crystal	symmetry	case	functional	remark	result	experimental value
ordered Sr0.5Ca0.5O	I41/amd	-	evGW@r2SCAN	-	calculated bandgap energy 6.42 eV	-
ferroelectric lithium niobate	R3c	+1.2% shear, axes [0001] and [1-100]	GGA-PBEsol	without LO-TO splitting	ω_max(Γ) 876 1/cm	unstrained LiNbO3 (R-3): highest zone-centre phonon 738 cm⁻¹ (powder, Raman scattering)
Br2GeI	C2/m	at p = 8 GPa	HSE06+D3	-	lowest zone-center optical phonon frequency (negative if imaginary) 41.40 1/cm	-
ordered Cd0.2Hg0.8Se0.8Te0.2	I-4m2	-	MACE-MPA-0 (machine-learned potential)	-	G_H 13.56 GPa; VRH Young's modulus 36.38 GPa; elastic constant C11 62.23 GPa; elastic constant C12 21.23 GPa; elastic constant C13 33.25 GPa; elastic constant C33 45.10 GPa	-
Hf2PdN	R3m	-	PET-OMAD-S (machine-learned potential)	-	compression modulus 178 GPa	-
H6LiNa2Rh	Fm-3m	-	GGA-PBEsol	-	low-frequency dielectric constant 10.8	-
AgNTi2Zr	P4/mmm	+2% strain along [110], no Poisson relaxation	PET-OMAD-S (machine-learned potential)	without LO-TO splitting	ω_max(Γ) 607 1/cm	-
AlIr	Pm	cell parameters taken from AgAl	HSE	-	calculated bandgap energy 0.00 eV	-
rhombohedral potassium niobate	R3m	ε_biax = -2% in the (0001) plane	r²SCAN	-	out-of-plane strain normal to (0001) 1.223 %	-
As2HfPtSr	I-4m2	-	r²SCAN	-	lowest zone-center optical phonon frequency (negative if imaginary) 28.48 1/cm	-
titanium orthosilicate	F-43m	ε_biax = +3% in the (001) plane	rigid-ion Morse (force field)	-	volume 20.3 Å³/atom	-
Ru7Ta	P-6m2	-	HSE	-	ΔE_f 0.03 eV/atom	-
ordered MgAs0.5P3.5	P1	+2% (001) biaxial strain, out-of-plane dimension fixed	HSE	-	lowest zone-center optical phonon frequency (negative if imaginary) 93.55 1/cm	-
aluminum niobate	F-43m	at p = 8 GPa	r2SCAN+D3(BJ)-ATM	-	volume 21.9 Å³/atom	-
Cl2F2Ti	P2/c	at p = 4.5 GPa	r2SCAN+D3(BJ)	-	volume 16.5 Å³/atom	-
TiSnS4	I-4	-	GGA-PBEsol	-	volume 25.3 Å³/atom	-
Ga2InN4Sb	R3m	-	LAK	-	calculated bandgap energy 0.00 eV	-
CdMnTe2	Pmm2	cell parameters taken from CdZnTe2	r²SCAN	-	lowest zone-center optical phonon frequency (negative if imaginary) 23.73 1/cm	-
Hg2SnTe5Zn2	R3m	-	PBE0-1/3	-	volume 34.1 Å³/atom	-
beta-tin	I41/amd	uniaxially strained by -0.5% along [001]	LDA+SOC	-	density of states N(E) averaged over approximately E_F ± 0.2 eV 0.458 states/eV per atom; average electron speed at the Fermi level 12.71 10⁵ m/s; E_strained − E_unstrained 0.169 meV atom⁻¹; uniaxial stress (tension positive) -0.402 GPa	-
silicon carbide	P42/mnm	-	HSE	-	calculated bandgap energy 2.97 eV	SiC (4H, P63mc): band gap 3.26 eV (indirect)
Cl6Na2PbSr	R3	-	GGA-PBEsol	-	elastic constant C33 26.30 GPa; elastic constant C44 10.27 GPa; Poisson's ratio ν_H in the Hill approximation 0.340; longitudinal sound speed in the polycrystalline material 3.163 km s⁻¹; aggregate shear-wave velocity V_S 1.559 km s⁻¹; Debye temperature from elastic constants 171.3 K	-
AgAl6CuTa4	C2/m	-	DFT-LDA	-	density of states N(E) averaged over approximately E_F ± 0.4 eV 0.432 states/eV per atom	-
Pb4GeSn3	Cmm2	-	GGA-PBEsol	-	volume 36.4 Å³/atom	-
SrCd2Bi2	C2/m	on the lattice of SrZn2Bi2	HSE	-	calculated bandgap energy 0.16 eV	-
AgBaP	Cmcm	-	AM05	-	calculated bandgap energy 0.18 eV	-
Al2B3N5	I-4m2	-	PET-MAD-S 1.6 (machine-learned potential)	-	volume 7.5 Å³/atom	-
Nb4Ni3PdTa4	I4mm	-	MACE-MPA-0 (machine-learned potential)	-	G_H 69.76 GPa; VRH Young's modulus 186.8 GPa; Γ-point frequency of the computational cell's topmost phonon branch 217.2 1/cm; formation energy referenced to the P4/nmm phases of TaNbPd and TaNbNi 18.00 meV atom⁻¹; Poisson's ratio ν_H in the Hill approximation 0.339; longitudinal sound speed in the polycrystalline material 4.911 km s⁻¹	-
ordered Na0.5Li0.5CaAs0.5P0.5	Pm	(2,2) superlattice	GGA-PBEsol	-	calculated bandgap energy 1.65 eV	-
MgPd2Ag	Fm-3m	-	optB88-vdW	-	density of states N(E) averaged over approximately E_F ± 0.2 eV 0.204 states/eV per atom; average electron speed at the Fermi level 9.440 10⁵ m/s	-
Cl4In2NaTl	P2/m	-	SevenNet-0 (machine-learned potential)	-	ΔE_f -1.17 eV/atom	-
O4SiW	I41md	-	GGA-PBEsol	-	ΔE_f -2.18 eV/atom	-